DFT results

In the lab, GaTe (C2/m) shows a volume of 29.94 Å³/atom (diffraction). When GaTe [P6_3mc, no. 186] is calculated with PET-OMat-S+D3(BJ) (machine-learned potential), the atomic volume is 29.8 A^3/atom.
We ran PBE+D3(BJ) on Sn5Bi3 [R3m, no. 160] (remark: doubtful: it includes the strain energy of another functional's geometry) and found that its E_f is 0.02 eV atom⁻¹.
When C3Si3N8 [P-6, no. 174] is calculated with HSE03, the calculated lowest direct band-gap energy E_dir is 3.660 eV.
We ran r²SCAN+D3(BJ) on ordered Ga0.5Al0.5BN2 [Cm, no. 8] and found that its calculated energy gap is 4.52 eV.
When Fe4Ta2O9 [P-3c1, no. 165] (-0.75% (0001) biaxial strain) is calculated with MACE-MPA-0 (machine-learned potential), the elastic strain energy is 0.966 meV/atom and the mean in-plane stress (negative in compression) is -1.756 GPa.
We ran PBE+D3(BJ) on SnSeTe [R3m, no. 160] and found that its E_f is -0.11 eV atom⁻¹.
We ran WC on ordered Na0.5Li0.5S [P6_3/mmc, no. 194] (-3% (0001) biaxial strain) and found that its atomic volume is 18.6 A^3/atom.
We ran PBEsol+D3(BJ) on HgZn5Se6 [Pm, no. 6] (+1% (001) biaxial strain) and found that its calculated lowest direct band-gap energy E_dir is 0.558 eV.